Calculated properties

[r²SCAN] Ni1 Pt3(110) surface (Pmmm), 4.4 Å thick film: electronic DOS in a window of about ±0.2 eV centered on the Fermi energy = 1.126 states/eV per atom, highest spin moment of any atom = 1.179 μ_B
[r²SCAN] Ir3PtGa4 (P4/mmm), (110) surface, 4.1 Å film: mean nearest-neighbour (NN) spacing = 2.597 Å, slab thickness between the outermost nuclei = 2.465 Å, minimum nearest-neighbour distance = 2.567 Å
[r²SCAN] I4 Se1 Tl2 (I4/mmm), neutral V_Tl, periodic cell with 28 atoms: total spin magnetic moment of the cell = 0.928 μ_B, highest spin moment of any atom = 0.087 μ_B
[PBEsol] SnGe12Si3 (P3m1), neutral Ge vacancy (site 5 of 12), 64-atom cell: calculated HOMO-LUMO gap = 0.000 eV
[MGGAC] P1 Ru1 Sb1(110) surface (Pmn21), 10.6 Å thick film: work function = 4.87 eV
[r²SCAN] Ca2 In1 Pd2 (C2/c): avg. distance from Pd to its 10 NNs = 3.005 Å
[r²SCAN] C2 Hf7 N2 Zr1 (C2): enthalpy of formation = -1.09 eV atom⁻¹
[r²SCAN] CoI2O6 (P21), N substituting for O (site 1 of 6), 1 in 24: calculated widest band gap in the vicinity of the Fermi level = 0.787 eV, calculated HOMO-LUMO gap = 0.453 eV [experiment: undoped CoI2O6 (P21): band gap 3.7 eV (powder, optical absorption edge)]
[PBEsol] Pd3Se2 (R32): enthalpy of formation = -0.30 eV atom⁻¹
[r2SCAN+rVV10] Br1 F6 K1(11-20) surface (R-3m), 3.8 Å thick film: E_vac − E_CBM = 4.54 eV
[MS1] Cu2 S4 Si1 Sr1 (I-42m), Bi_Si, site fraction 1/4 (remark: doubtful: it includes the strain energy of another functional's geometry): ΔE_sub = 3.23 eV
[HSE06] paramontroseite VO2 (Pnma), (100) surface, 4.6 Å film (remark: doubtful): E_vac − E_CBM = 5.87 eV
[PBEsol] CdHg2Te3 (F222), Ga substituting for Hg, 1 in 10: electronic DOS in a window of about ±0.4 eV centered on the Fermi energy = 0.374 states/eV per atom
[MACE-MPA-0 (machine-learned potential)] Au4In2SnSb (I4/mmm): c44 = 2.33 GPa, polycrystalline Poisson's ratio ν (Hill average) = 0.419
[SevenNet-0 (machine-learned potential)] Ta3MoC2 (P3m1), neutral Mo-on-Ta antisite (site 1 of 3), 24-atom cell, from the pure elements: E_form = 0.60 eV
[PBEsol] Au8 Pd3 (C2/m): bulk modulus = 185 GPa
[WC] V2 W5, (001) film, roughly 14 Å in thickness, a {310} face of the cubic parent, outermost tungsten substituted with tantalum: work function = 3.21 eV
[r2SCAN+SOC] Al3 Cu3 Pt4(11-20) surface (P3m1), 4.2 Å thick film: work function = 4.85 eV
[SG4] PdAu2In6 (Immm), (001) surface, 20.6 Å film: work function = 4.20 eV
[SCAN] Na1 O1 Rb1(100) surface (P4/nmm), 6.1 Å thick film: ionization potential = 2.53 eV
[HSE06] Ge1 Nb1 O6 Sc1 (P42nm): unit-cell parameter a = 4.645 Å, c = 9.105 Å
[PBEsol] Hf2 N2 Zr1 (R3m), neutral V_Hf (site 1 of 2), relative to the pure elements, supercell of 35 atoms: E_form = 3.30 eV
[AK13] Bi4 Ge1 Te7 (P-3m1), Li_Bi (site 2 of 2), 8.33% Li substitution: calculated widest band gap in the vicinity of the Fermi level = 0.713 eV, calculated HOMO-LUMO gap = 0.000 eV [experiment: undoped Bi4 Ge1 Te7 (layered, alternating Bi2Te3 quintuple and GeBi2Te4 septuple layers, PbBi4Te7 type, P-3m1): band gap 0.17 eV (single crystal, 23 K, ARPES)]
[LDA] ZrCuAl2 (P4/mmm), neutral C interstitial, 32-atom cell, from the pure elements (remark: doubtful: it includes the strain energy of another functional's geometry): E_form = 0.56 eV
[r2SCAN+SOC] In2 P1 Pt8 (P4/mmm): electronic DOS in a window of about ±0.4 eV centered on the Fermi energy = 0.423 states/eV per atom
[PBEsol] Ba2ZrFeO6 (Fm-3m), Sr substituting for Ba, 1 in 6: unit-cell parameter a = 7.956 Å, mean distance between the dopant and its 12 nearest neighbours = 2.790 Å, relative change in volume per atom = -0.919 %
[HSE06] C2 Cr1 Nb2 W1(110) surface (P4mm), 4.4 Å thick film: calculated E_gap = 0.00 eV
[r²SCAN] Ga1 La2 Ni2 (C2/c), Cd_Ga, site fraction 1/6: electronic DOS in a window of about ±0.4 eV centered on the Fermi energy = 0.712 states/eV per atom
[r²SCAN] In1 Zn1 Zr4(110) surface (C2/m), 3.6 Å thick film (remark: doubtful): electronic DOS in a window of about ±0.2 eV centered on the Fermi energy = 0.880 states/eV per atom
[r2SCAN+SOC] C5 Mo1 Ti2 Zr2 (R3m), Sc_Zr (site 1 of 2), site fraction 1/8: electronic DOS in a window of about ±0.4 eV centered on the Fermi energy = 0.226 states/eV per atom
[r²SCAN] NbPd, (101) film, about 9 Å thick ({111} on the underlying cubic axes), with Mn for the outermost Nb: electronic DOS in a window of about ±0.2 eV centered on the Fermi energy = 0.688 states/eV per atom, spin polarization around the Fermi energy = -3.01 %, highest spin moment of any atom = 4.248 μ_B
[LDA] Cu6 Pd1 Pt5(001) surface (P2/m), 6.5 Å thick film: electronic DOS in a window of about ±0.2 eV centered on the Fermi energy = 1.012 states/eV per atom